According to GW (G₀W₀@PBE), GaAlAsSb in R3m, rhombohedral has a computed smallest direct gap of 1.174 eV.
At the PBE level, ZnBi2O6 in P42/mnm (remark: doubtful: the gap is so narrow that the bands may be crossed or inverted) shows a computed smallest direct gap of 0.080 eV. As measured, it has an optical gap of 1.7 eV (diffuse reflectance).
At the HSE06 level, 2H-aluminum phosphide shows a computed smallest direct gap of 3.276 eV. Measurements on AlP (F-43m) find a smallest direct gap of 3.62 eV.
At the HSE06@PBE level, Cs2Sn2Cl3Br3 in P4mm, tetragonal (uniaxially strained by +0.8% along [100]) shows a computed smallest direct gap of 1.107 eV. In the lab, unstrained CsSnCl1.5Br1.5 (alloy, Pm-3m) shows a band gap of 2.26 eV (diffuse reflectance).
At the PBE+D3(BJ) level, ordered InSe0.5S0.5 in P-6m2, hexagonal shows a computed smallest direct gap of 0.461 eV.
At the PBEsol level, HfC in P63mc shows a computed smallest direct gap of 0.807 eV.
At the LDA level, the lead scandium titanium oxide PbSc2TiO6 in R32, rhombohedral (at 3 gigapascals) shows a computed smallest direct gap of 1.716 eV.
At the GLLB-SC level, PZT 50/50 (Pb2ZrTiO6) in R3m, rhombohedral shows a computed smallest direct gap of 4.474 eV.
At the PBE0@PBE level, the barium lead zirconium oxide BaPbZr2O6 in I4mm, tetragonal (ε_biax = +1.6% in the (001) plane) shows a computed smallest direct gap of 5.861 eV.
At the PBEsol0 level, SnSi2C3 in P3m1, trigonal (ε_biax = -1% in the (0001) plane) shows a computed smallest direct gap of 3.500 eV.
At the PBE+D3(BJ) level, SnSSe in P3m1 (+0.8% biaxial strain in the (0001) plane) shows a computed smallest direct gap of 0.800 eV.
According to HSE06@PBE, KBe2BO3F2 in R32, rhombohedral (uniaxially strained by +1.6% along [11-20]) has a computed smallest direct gap of 8.024 eV. Experimentally, unstrained KBe2BO3F2 (R32) has an optical gap of 8.43 eV (UV absorption edge).
According to GW (G₀W₀@PBE), Sn2CO2 in I-4m2, tetragonal has a computed smallest direct gap of 0.766 eV.
According to HSE06, the gallium aluminum arsenide Ga2AlAs3 in P3m1, trigonal has a computed smallest direct gap of 1.208 eV.
At the HSE03 level, Ge5Si7 in Pmm2, orthorhombic shows a computed smallest direct gap of 0.918 eV.
According to B3LYP, rutile HfO2 in P42/mnm has a computed smallest direct gap of 5.945 eV. Experimentally, HfO2 (phase not stated) has a smallest direct gap of 5.9 eV.
According to HSE06@PBE, GeBi2Sb2S7 in P3m1, trigonal has a computed smallest direct gap of 0.948 eV.
According to HSE06+D3(BJ), GeSi3O8 in Cmmm (-2.25% uniaxial strain along [010]) has a computed smallest direct gap of 5.827 eV.
According to GW (G₀W₀@PBE), 3R-MoSe2 in R3m (-3% biaxial strain in the (0001) plane, other dimensions held) has a computed smallest direct gap of 1.852 eV. Experiment gives unstrained MoSe2 (2H, P63/mmc) a smallest direct gap of 1.6 eV.
At the r2SCAN+D3(BJ)-ATM level, In6PAs5 in P3m1 (-1.2% biaxial strain in the (0001) plane) shows a computed smallest direct gap of 0.295 eV.
According to HSE06@PBE, the indium gallium tungsten oxide In3Ga3WO12 in R3, rhombohedral (ε_biax = -1% in the (0001) plane) has a computed smallest direct gap of 3.652 eV.
According to HSE06@PBE, Cd6SSe5 in P3m1, trigonal has a computed smallest direct gap of 1.332 eV.
At the PBEsol level, calcite CaCO3 in R-3c shows a computed smallest direct gap of 5.149 eV.
At the r2SCAN level, the hafnium tin oxide Hf2SnO6 in P-3m1, trigonal shows a computed smallest direct gap of 3.706 eV.